First-principles data

When Gd3AsO7 in C2221 is calculated with PBE+U, the mean atomic volume is 13.3 Å3/atom.
When rhombohedral Sc6InN7 in R-3m, #166 (biaxial ε_∥ = +3%, (0001) plane) is calculated with MACE-MPA-0 (machine-learned potential), the mean atomic volume is 12.3 Å3/atom.
When B2 nickel monoaluminide in Pm-3m, #221 (biaxial ε_∥ = -0.8%, (111) plane) is calculated with PET-OMat-S (machine-learned potential), the mean atomic volume is 11.9 Å3/atom. Measurements on unstrained NiAl (Pm-3m) find a volume of 11.96 Å³/atom (diffraction).
When ScTe2Sb3Se in R3m (-1% biaxial strain in the (10-10) plane) is calculated with DFT-PBE, the mean atomic volume is 29.2 Å3/atom.
We ran DFT-PBEsol on orthorhombic Ag2NiGeO4 in Pmm2, #25 and found that its mean atomic volume is 11.7 Å3/atom.
We ran DFT-PBE on monoclinic CrMnSi2 in P21, #4 (ε_[010] = +3%, uniaxial) and found that its mean atomic volume is 12.1 Å3/atom.
When tetragonal Sr2RuSnO6 in P4/mmm, #123 is calculated with MACE-MPA-0 (machine-learned potential) (remark: not the ground state), the mean atomic volume is 13.3 Å3/atom.
When bct Sn in I4/mmm (-1.2% biaxial strain in the (110) plane) is calculated with DFT-PBEsol, the mean atomic volume is 26.2 Å3/atom. Measurements on unstrained Sn (I4/mmm) find a volume of 29.51 Å³/atom (diffraction).
When orthorhombic CoNi3Si8 in Cmmm, #65 (biaxial ε_∥ = +3%, (001) plane) is calculated with DFT-PBE, the mean atomic volume is 13.7 Å3/atom.
We ran DFT-PBEsol on trigonal WMo2 in P-3m1, #164 (biaxial ε_∥ = +1%, (0001) plane) and found that its mean atomic volume is 15.7 Å3/atom.
We ran DFT-PBEsol on tetragonal V2Ir3Cu3 in P-4m2, #115 (pressurized to 15 GPa) and found that its mean atomic volume is 12.1 Å3/atom.
When monoclinic HfGeSi2O8 in Pm, #6 is calculated with PET-OMAD-S (machine-learned potential), the mean atomic volume is 9.3 Å3/atom.
We ran DFT-PBE on monoclinic Ni4Sn3Sb9 in Cm, #8 and found that its mean atomic volume is 24.4 Å3/atom.
When tetragonal Sr2RuNbO6 in P4/mmm, #123 (ε_[001] = +2%, uniaxial) is calculated with SevenNet-0 (machine-learned potential), the mean atomic volume is 13.3 Å3/atom.
We ran DFT-PBEsol on rhombohedral ordered GeSe0.5Te0.5 in R-3m, #166 and found that its mean atomic volume is 23.6 Å3/atom.
We ran DFT-PBEsol on rhombohedral lithium scandium tetrafluoride in R-3m, #166 and found that its mean atomic volume is 11.0 Å3/atom.
When 27R-silicon carbide (ε_[11-20] = -1.6%, uniaxial) is calculated with PET-MAD-S 1.6 (machine-learned potential), the mean atomic volume is 10.2 Å3/atom. Measurements on unstrained SiC (27-layer polytype, R3m) find a volume of 10.34 Å³/atom (diffraction).
We ran DFT (LDA) on hexagonal Cd2Bi in P6/mmm, #191 and found that its mean atomic volume is 24.8 Å3/atom.
When trigonal PtZnAl2 in P-3m1, #164 is calculated with PET-OMAD-S (machine-learned potential), the mean atomic volume is 17.5 Å3/atom.
We ran DFT-PBEsol on hexagonal Ta4RuN5 in P-6m2, #187 and found that its mean atomic volume is 10.6 Å3/atom.
When In3As2Sb in Cm is calculated with DFT-PBEsol, the mean atomic volume is 30.3 Å3/atom.
When Nb4ZnPbC2 in P-6m2 is calculated with MACE-MPA-0 (machine-learned potential), the mean atomic volume is 15.8 Å3/atom.
When trigonal ordered Sn0.125Ge0.875 in P3m1, #156 is calculated with DFT-PBEsol, the mean atomic volume is 24.3 Å3/atom.
When trigonal In2GaP2As in P3m1, #156 (biaxial ε_∥ = +2%, (10-10) plane) is calculated with GFN1-xTB (tight binding), the mean atomic volume is 25.6 Å3/atom.
We ran PET-OMat-S (machine-learned potential) on Sc3NTe3 in P-62m and found that its mean atomic volume is 24.6 Å3/atom.
When In5P4Sb in R3m (+2% biaxial strain in the (11-20) plane) is calculated with PET-OMat-S (machine-learned potential), the mean atomic volume is 29.0 Å3/atom.
When NaCl-type vanadium monoxide is calculated with DFT-PBE, the mean atomic volume is 9.1 Å3/atom. As measured, it has a volume of 8.74 Å³/atom (diffraction).
When orthorhombic Fe5CoB6 in Amm2, #38 (biaxial ε_∥ = +2.4%, (100) plane) is calculated with PET-OMat-S (machine-learned potential), the mean atomic volume is 8.2 Å3/atom.
We ran CHGNet 0.3.0+D3(BJ) (machine-learned potential) on perovskite potassium nickel trifluoride in Pm-3m, #221 (biaxial ε_∥ = -0.8%, (001) plane) and found that its mean atomic volume is 13.0 Å3/atom.
When tetragonal CoNiAl2 in P4/mmm, #123 (pressurized to 4 GPa) is calculated with MEAM (force field) (remark: doubtful: it relaxed to a cell whose proportions differ from the given one's by over 8%), the mean atomic volume is 11.6 Å3/atom.
When orthorhombic NbWC2 in Pmm2, #25 is calculated with DFT-PBE, the mean atomic volume is 11.1 Å3/atom.
When rock salt cadmium sulfide in Fm-3m, #225 is calculated with DFT (LDA), the mean atomic volume is 19.5 Å3/atom. When CdS (F-43m) is measured, the volume is 24.81 Å³/atom (diffraction).